Computed values

With r²SCAN+D4, we obtain for spinel CdIn2O4 (space group Fd-3m) (-0.5% uniaxial strain along [001]) a theoretical band gap of 1.60 eV.
Calculations on Ca2LaNbO6 (space group I4/m, tetragonal) with r2SCAN yield a volume of 14.5 Å³ per atom.
With r2SCAN, we obtain for TiTaWMo (space group Pmmm, orthorhombic) an energy of formation of -0.04 eV per atom.
Calculations on La2NiZn (space group Amm2, orthorhombic) (at 1.5 GPa) with HSE06 yield a lowest optical phonon at the zone centre (negative if imaginary) of 45.23 cm⁻¹.
Measurements on Mg2Sn (Fm-3m) find a volume of 25.80 Å³/atom (diffraction). With LDA, we obtain for antifluorite Mg2Sn (space group Fm-3m) a volume of 24.6 Å³ per atom.
Calculations on HfZrSe3Te (space group P3m1) (+2% biaxial strain in the (0001) plane, other dimensions held) with LDA+SOC yield a density of states within about 0.2 eV of the Fermi level of 0.199 states/eV per atom.
With PBEsol, we obtain for ordered RbIn0.5Ga0.5S2 (space group P2/m, monoclinic) an energy of formation of -0.87 eV per atom.
With r2SCAN, we obtain for Cu4SnPbTe6 (space group Cm, monoclinic) a density of states within about 0.4 eV of the Fermi level of 0.351 states/eV per atom.
Calculations on NiSi2 (space group Fm-3m) (+3% uniaxial strain along [110]) with HSE06 yield a theoretical band gap of 0.00 eV.
Calculations on VRuCoSi3 (space group R3m, rhombohedral) (-1% biaxial strain in the (0001) plane) with PBEsol yield a density of states within about 0.2 eV of the Fermi level of 0.642 states/eV per atom, an energy relative to the unstrained cell of 2.465 meV/atom and a mean in-plane stress, positive in tension of -3.121 GPa.
With PBEsol, we obtain for K2RbSc3Se6 (space group Cm, monoclinic) (remark: doubtful) a hole mass (harmonic mean over directions) of 0.435 m_e.
With r²SCAN-L, we obtain for Sr2Co2GaGe (space group P4mm, tetragonal) (remark: doubtful: it relaxed to a cell whose proportions differ from the given one's by over 8%) an energy of formation of -0.30 eV per atom.